{"compound": "W3MoS8", "space_group": "P-6m2", "method": "PET-OMat-S+D3(BJ) (machine-learned potential)", "average volume per atom [Å³ per atom]": 18}
{"compound": "rock-salt lead telluride", "space_group": "Fm-3m", "method": "PBEsol", "average volume per atom [Å³ per atom]": 33, "experiment": "volume = 29.18 Å³/atom (diffraction)"}
{"compound": "Cu3Co", "space_group": "Pmm2", "method": "EAM (force field)", "isotropic shear modulus μ (Hill approximation) [GPa]": 53.01, "Hill Young's modulus E_H [GPa]": 140.7, "ν (Hill average)": 0.327, "polycrystalline P-wave velocity [km s⁻¹]": 4.837, "v_t (polycrystal) [km s⁻¹]": 2.453, "Debye temperature Θ_D from the average sound velocity [K]": 359.9}
{"compound": "GaAlYLaO6", "space_group": "R3", "method": "PBE", "K_0 [GPa]": 156}
{"compound": "Ir2BaP2", "space_group": "I4/mmm", "method": "PBEsol", "average volume per atom [Å³ per atom]": 19, "experiment": "volume = 19.58 Å³/atom (diffraction)"}
{"compound": "ordered K3P0.5As0.5", "space_group": "P-6m2", "method": "PET-OMat-S (machine-learned potential)", "isotropic shear modulus μ (Hill approximation) [GPa]": 5.67, "Hill Young's modulus E_H [GPa]": 14.80, "stiffness matrix element C11 [GPa]": 21.16, "stiffness matrix element C12 [GPa]": 12.94, "stiffness matrix element C13 [GPa]": 4.23, "stiffness matrix element C33 [GPa]": 29.41}
{"compound": "Pb3Sn3Si2", "space_group": "P3m1", "method": "PET-OMAD-S (machine-learned potential)", "K_0 [GPa]": 40}
{"compound": "ordered BaZr0.5Ti0.5O3", "space_group": "Pmm2", "method": "PBEsol", "minimum optical phonon frequency ω_min at the Γ point (imaginary modes negative) [1/cm]": -225.1, "one-third of the trace of the high-frequency dielectric tensor": 5.394, "n_avg (long-wavelength limit, mean over directions)": 2.322}
{"compound": "wurtzite ZnO", "space_group": "P63mc", "system": "-2.4% biaxial strain in the (0001) plane, other dimensions held", "method": "PBEsol", "mean nearest-neighbour distance [Å]": 1.938, "shortest O–neighbor distance in the first coordination shell [Å]": 1.938, "longest O bond length in the first coordination shell [Å]": 1.940}
{"compound": "monoclinic hafnium oxide", "space_group": "P21/c", "method": "PBEsol", "average electron effective mass [m_0]": 1.25}
{"compound": "ordered InSe0.75S0.25", "space_group": "P3m1", "method": "HSE06", "theoretical smallest valence-to-conduction band gap at the same k-point [eV]": 1.257}
{"compound": "ordered Mg0.25Zn0.75Se", "space_group": "Cm", "method": "PBE+D3", "hole effective mass (harmonic mean over directions) [m_0]": 0.320}